First-principles data

When MnF2 (P42/mnm) is measured, the volume is 13.11 Å³/atom (diffraction). r2SCAN+U predicts that manganese difluoride in Aea2 has a volume of 12 Å³ per atom. r2SCAN+rVV10 predicts that Ba2H2O in P-3m1 has a magnetic moment of 0.0 μB per atom. r2SCAN+rVV10 predicts that KAg3Cu2S3 in P63/mcm has a density of 5.54 g/cm³, an energy above competing phases of 29 meV/atom, a cohesive energy of 3.50 eV/atom and a states at Fermi level of 0.03 per eV per atom. r2SCAN+U gives potassium nonachlorodimolybdate(III) in R3 a density of 2.68 g/cm³ and an energy above competing phases of 22 meV/atom. AFQMC on cohesion (with the RPA's size correction) predicts that cubic antiperovskite Ca3AsN has a cohesive energy by AFQMC of 3.82 eV per atom and a share of the cohesive energy that comes from correlation of 43 %. r²SCAN predicts that Ag2MnTeO6 in P-31c has a formation energy of -1.1 eV per atom. r²SCAN gives K2Pb2S3 in I213 a density of 4.36 g/cm³ and a cohesive energy of 3.27 eV/atom. In experiments on K2Hg3Ge2S8 (α, orthorhombic, Aea2), the density is 4.674 g/cm³ (from X-ray cell). PBE gives K2Hg3Ge2S8 in C2 a density of 4.27 g/cm³, an energy above competing phases of -16 meV/atom and a cohesive energy of 2.83 eV/atom. r2SCAN+rVV10 gives CoMnO(PO4) in C2/c a volume of 11 Å³ per atom. r2SCAN+U gives Ca2CoSi2O7 in P-421m a magnetic moment of 0.0 μB per atom. PBE+U linear response, Monte Carlo gives Rb2Cr3S4 in Cm (transition: Néel) a Néel temperature by linear response of 137 K. r²SCAN gives Ba2CrF6 in P4/mbm a largest atomic moment of 2.85 μB, a magnetisation of 0.00 T and a lead of parallel spins over the best other order of -34 meV per magnetic atom. PBEsol+DMFT at 1200 K with a fixed double counting, paramagnetic predicts that Mn9Be5Si13 in I4mm (double counting: fixed, kelvin: 1200) has a paramagnet's gap by DMFT of 0.0 eV, a mass enhancement by DMFT of 1.3, an electronic heat capacity coefficient γ by DMFT, per formula unit of 28.5 mJ/(mol K²), a paramagnet's largest lasting local moment along one axis by DMFT of 0.3 μB and a largest instantaneous local moment along one axis by DMFT of 1.74 μB. r²SCAN gives EuIrPt in Imma a magnetic moment of 2.2 μB per atom. r²SCAN predicts that argutite (germania) has a magnetic moment of 0.0 μB per atom. r2SCAN+rVV10 gives AcAlF6 in R-3 a density of 6.43 g/cm³, an energy above competing phases of -9 meV/atom and a cohesive energy of 5.89 eV/atom.